RbLiSO4 (P21/c): theory against experiment

Volume. Calculations give 15.01 Å³/atom with r2SCAN. In the lab it is 15.06 Å³/atom (diffraction).